Within r2SCAN+D3(BJ), a two-dimensional structure of ordered Hf$_{0.8}$Ti$_{0.2}$S$_{0.2}$Se$_{1.8}$ (Cm) (1 layer thick) is found to have an ionization potential of 5.84 eV.
W$_{5}$Mo(110) surface (C2/m) (slab thickness = 9.0 Å) was studied in optB88-vdW, where its computed bandgap equals 0.00 eV.
Within HSE12s, Co$_{3}$PtPd$_{2}$(100) surface (C2/m) (slab thickness = 21.9 Å) is found to have a work function Φ of 4.30 eV.
Within optB88-vdW, NiTe(100) surface (I4/m) (slab thickness = 13.6 Å) (remark: doubtful: it includes the strain energy of another functional's geometry) is found to have a surface energy per unit area of 0.89 J/m².
A Cd-for-Zn substitution (14-fold site) in Cu$_{4}$Zn$_{8}$Sn (C2/m) (1 of 16 replaced) was studied in r2SCAN, where its unit-cell parameter a equals 10.06 angstrom, its lattice parameter b equals 8.683 angstrom, its c-axis lattice parameter equals 5.013 angstrom, its ⟨d$_{NN}$⟩ (dopant site, 14-fold coordination) equals 2.887 angstrom and its change in cell volume per atom equals 1.742 %.
Within r2SCAN, Sr$_{4}$Bi$_{2}$O(100) surface (I4mm) (slab thickness = 5.0 Å) is found to have a mean nearest-neighbour (NN) spacing of 2.788 angstrom, a slab thickness between the outermost nuclei of 4.654 angstrom and a shortest nearest-neighbor distance of 2.379 angstrom.
A neutral vacant Co site in TaRuCo (P6$_{3}$/mmc) (36 atoms per supercell, pure elements as reference) was studied in r2SCAN, where its formation energy equals 0.68 eV.
Within HSE06, Ta$_{11}$Nb(010) surface (Cmmm) (slab thickness = 13.9 Å) is found to have a work function Φ of 4.93 eV.
Neutral O in an interstitial position in TiAl$_{7}$ (Fm$\bar{3}$m) (32-atom simulation cell, Al-rich chemical potentials) was studied in PBEsol, where its formation energy equals -3.57 eV.
The (110) surface of LaZrPd2 (P4/mmm) (7.1 Å film) was studied in AM05 (remark: doubtful), where its DOS within ~0.2 eV of E$_{F}$ equals 0.850 states/eV per atom.
Within r2SCAN, La$_{2}$IrPd(110) surface (Fm$\bar{3}$m) (slab thickness = 5.0 Å) is found to have a surface energy per unit area of 0.71 J/m².
Within r2SCAN, neutral C in an interstitial position in Pt$_{3}$Cu$_{8}$ (C2/m) (33-atom simulation cell, Pt-rich chemical potentials) is found to have a formation energy of 2.45 eV.
Within r2SCAN+SOC, TaNbVW (F$\bar{4}$3m) is found to have a DOS within ~0.2 eV of E$_{F}$ of 1.249 states/eV per atom and a mean Fermi velocity ⟨v$_{F}$⟩ of 4.966 10⁵ m/s.
Ag$_{2}$SnTe$_{3}$(100) surface (Cmc2$_{1}$) (slab thickness = 20.2 Å) was studied in r2SCAN+D3(BJ), where its surface energy per unit area equals 0.28 J/m².
A neutral vacant Pd site in PdAu$_{3}$ (Pmm2) (32-atom simulation cell, Au-rich chemical potentials) was studied in r2SCAN, where its formation energy equals 0.65 eV.
A neutral vacant F site in CsNi$_{2}$F$_{6}$ (I4$_{1}$/amd) (36 atoms per supercell, pure elements as reference) was studied in HSE06 (remark: doubtful: it includes the strain energy of another functional's geometry), where its formation energy equals 1.41 eV.
ScHf$_{2}$NiCu$_{2}$Al$_{3}$(010) surface (Amm2) (slab thickness = 5.6 Å) was studied in r2SCAN, where its mean nearest-neighbour (NN) spacing equals 2.486 angstrom, its slab thickness between the outermost nuclei equals 4.237 angstrom and its shortest nearest-neighbor distance equals 2.451 angstrom.
A neutral Mn-on-Zn antisite in MnAu$_{5}$Zn$_{2}$ (Pbam) (32 atoms per supercell, pure elements as reference) was studied in LDA (remark: doubtful: it includes the strain energy of another functional's geometry), where its formation energy equals 0.86 eV.
Within r2SCAN, ordered HgSe$_{0.2}$Te$_{0.8}$(100) surface (I$\bar{4}$) (slab thickness = 20.3 Å) is found to have a surface energy per unit area of 0.22 J/m².
Ti substituting for Sc in Mg9LaSc2 (C2/m) (1 in 6) was studied in HSE06, where its DOS within ~0.4 eV of E$_{F}$ equals 0.604 states/eV per atom, its spin polarisation in the vicinity of the Fermi level equals 1.87 %, its net spin magnetisation per cell equals 3.615 μB and its maximum local spin moment equals 2.072 μB.
Within HSE06, a neutral vacant P site in In$_{4}$Al$_{2}$P$_{3}$As$_{3}$ (R3) (24 atoms per supercell, pure elements as reference) (remark: doubtful: it includes the strain energy of another functional's geometry) is found to have a formation energy of 3.55 eV.
CaRh$_{2}$Al$_{2}$(100) surface (P4/mbm) (slab thickness = 11.1 Å) was studied in HSE06 (remark: doubtful: it includes the strain energy of another functional's geometry), where its surface energy per unit area equals 1.85 J/m².
A neutral La-on-Ag antisite (6-fold site) in LaAg$_{3}$Sb$_{2}$ (P$\bar{3}$m1) (36 atoms per supercell, pure elements as reference) was studied in r2SCAN, where its formation energy equals -0.97 eV.
Within HSE06, B2 KF is found to have an atomic volume of 16.8 Å3/atom. Experimentally, KF (Fm-3m) has a volume of 19.11 Å³/atom (diffraction).